First-principles data

Within PBEsol, the (101) surface of FeSn2 (I4/mcm) (6.1 Å film) (remark: not the ground state) is found to have a surface energy per unit area of 0.95 J/m².
Within PBE, the neutral tin vacancy (site 1 of 2) in MgCdSn₂O₆ (R3) (40 atoms/cell) is found to have a computed largest gap near E_F of 1.107 eV and a computed energy gap between occupied and unoccupied states of 0.000 eV.
Iron substituting for gallium in GaF₃ (R3̄c) (substituted fraction x = 1/8) was studied in PBE, where its lattice parameter a equals 5.125 Å, its unit-cell parameter c equals 13.41 Å, its mean dopant-site bond length (CN = 6) equals 1.960 Å and its ΔV_atom/V_atom equals 1.387 %.
Within HSE06, an isolated sheet of ZrSnTi₂Se₈ (remark: doubtful: it includes the strain energy of another functional's geometry) is found to have a mixing energy relative to isostructural ZrTiSe₄ and SnTiSe₄ sheets of 10.93 meV atom⁻¹.
Within PET-OMAD-S (machine-learned potential), the Al₄C₂Si (112̄0) surface (R3̄m) (3.6 Å thick film) is found to have a surface energy per unit area of 1.32 J/m².
Within SevenNet-l3i5 (machine-learned potential), CoAg₂Cu (Ama2) is found to have a minimum optical phonon frequency ω_min at the Γ point (imaginary modes negative) of -59.95 cm^-1.
thortveitite-type Sc₂Si₂O₇ was studied in CHGNet 0.3.0+D3(BJ) (machine-learned potential), where its V/N equals 11.6 Å³ per atom. In experiments on Sc2Si2O7 (C2/m), the volume is 11.47 Å³/atom (diffraction).
The (100) surface of SnSi4C3Ge2 (I-4m2) (5.2 Å film) was studied in PBEsol, where its surface energy per unit area equals 1.20 J/m².
ordered Ta₃Sn₀.₅Ge₀.₅ (Pm3̄) was studied in PBEsol, where its lattice parameter a equals 5.195 Å.
Co₂Ni₂PtCuAl₆ (Pmm2) was studied in r²SCAN, where its magnetization M equals 0.13 Bohr magnetons per atom.
Within PBE, the Ca₂NCl (112̄0) surface (P3̄m1) (3.6 Å thick film) is found to have an average nearest-neighbor distance of 2.328 Å, a slab thickness d between the centres of the outermost atoms of 2.913 Å and a closest atom–atom distance of 2.200 Å.
Within PBE, a (001) thin film of NbC (around 9 Å in thickness) is found to have a lattice parameter a of 3.170 Å, an average nearest-neighbor distance of 2.141 Å and a z_max − z_min of the atomic positions of 6.778 Å.
An isolated sheet of W₃S₅Te (Cm) (2-layer) was studied in HSE06@PBE, where its computed bandgap energy equals 1.51 eV.
Within PBE+D3(BJ), ordered Ge₀.₆Si₀.₄ (Cm) (remark: doubtful: it includes the strain energy of another functional's geometry) is found to have an E_f of 0.03 eV per atom.
the RhCo (112̄0) surface (P6̄m2) (8.0 Å thick film) was studied in PBEsol, where its E_vac − E_F equals 4.51 eV.
Within LDA, the CdSnAs₂ (112̄0) surface (R3̄m) (6.0 Å thick film) is found to have an E_vac − E_F of 4.74 eV.